First-principles data

Task: estimate the r2SCAN+D4 result for BrF₂Sb (space group I-4, #82).
Answer: theoretical minimum direct band gap 4.07 eV

Task: estimate the HSE06 result for Li₂SnTe₂ (space group P-3m1, #164).
Answer: theoretical minimum direct band gap 1.63 eV

Task: estimate the HSE06 result for Mg₂N₃Ta (space group C2/c, #15).
Answer: theoretical minimum direct band gap 2.15 eV, mass per unit volume 7.33 g/cc and formation energy ΔEcp relative to the most competing phases 15 meV/atom

Task: estimate the HSE06 result for F₈GePd (space group Imm2, #44).
Answer: theoretical minimum direct band gap 3.14 eV and mass per unit volume 4.52 g/cc

Q: What does HSE06 give for AgSrTeF (space group P4/nmm)?
A: The theoretical minimum direct band gap is 2.22 eV.

Q: What does r2SCAN0 give for ordered Na₀.₅Li₀.₅Cl (space group P-4m2, #115)?
A: The theoretical minimum direct band gap is 7.61 eV, the mass per unit volume is 1.72 g/cc and the formation energy ΔEcp relative to the most competing phases is 71 meV/atom.

Q: What does HSE06 give for ClCsF₂Pb (space group P4/mbm, #127)?
A: The theoretical minimum direct band gap is 3.56 eV.

Q: What does vdW-DF3-opt2 give for AgDyS₂ (space group P-3m1, #164) (remark: 4f levels left out)?
A: The theoretical minimum direct band gap is 1.43 eV.

Task: estimate the r2SCAN+U result for beta′-MoO3 (space group P21/c).
Answer: theoretical minimum direct band gap 2.04 eV
Experimentally, MoO3 (orthorhombic alpha-MoO3, Pnma) has a smallest direct gap of 3.2 eV (nanostructure, diffuse reflectance spectroscopy).

Q: What does r2SCAN+D4 give for Hg₃MoO₄ (space group C2/m, #12)?
A: The theoretical minimum direct band gap is 1.80 eV.

Task: estimate the r2SCANh result for CaCdB2O5 (space group P1).
Answer: theoretical minimum direct band gap 4.73 eV and mass per unit volume 4.07 g/cc

Task: estimate the HSE06 result for Li₅MnN₄ (space group P-42m, #111).
Answer: theoretical minimum direct band gap 1.15 eV

Task: estimate the HSE06 result for F₂IK₂Na (space group P4/mmm, #123).
Answer: theoretical minimum direct band gap 5.39 eV

Task: estimate the HSEsol result for BaLiSb (space group P-62m, #189).
Answer: theoretical minimum direct band gap 1.14 eV, theoretical fundamental gap including spin–orbit effects 1.01 eV, mass per unit volume 4.71 g/cc and formation energy ΔEcp relative to the most competing phases 58 meV/atom

Q: What does r2SCAN+U give for RbMnCl4 (space group P2/c)?
A: The theoretical minimum direct band gap is 1.45 eV.

Task: estimate the HSE06 result for Bi₂Br₂MoO₅ (space group Amm2, #38).
Answer: theoretical minimum direct band gap 2.84 eV

Task: estimate the HSE06 result for Ba₂Se₄Zr (space group I4/mmm, #139).
Answer: theoretical minimum direct band gap 1.09 eV

Q: What does r2SCAN+rVV10 give for Al₂As₄Cs₂Si (space group P4₂/mcm, #132)?
A: The theoretical minimum direct band gap is 1.60 eV.

Q: What does r2SCAN give for FeH₂MnO₄ (space group Fdd2, #43)?
A: The theoretical minimum direct band gap is 1.08 eV.

Q: What does r2SCAN give for FeK₃O₉Te₂ (space group P-1, #2)?
A: The theoretical minimum direct band gap is 1.48 eV.

Task: estimate the HSE06 result for CdF₂ (space group P-3m1, #164).
Answer: theoretical minimum direct band gap 5.33 eV
Measurements on CdF2 (Fm-3m) find a smallest direct gap of 8.7 eV.

Q: What does r2SCAN give for I₆K₂Re (space group Fm-3m, #225)?
A: The theoretical minimum direct band gap is 1.34 eV.

Q: What does HSE06 give for OV (space group C2/m, #12)?
A: The theoretical minimum direct band gap is 3.45 eV.

Q: What does HSE06 give for Na₉NbO₁₆Sm₆ (space group P2/m, #10) (remark: 4f levels left out)?
A: The theoretical minimum direct band gap is 5.33 eV.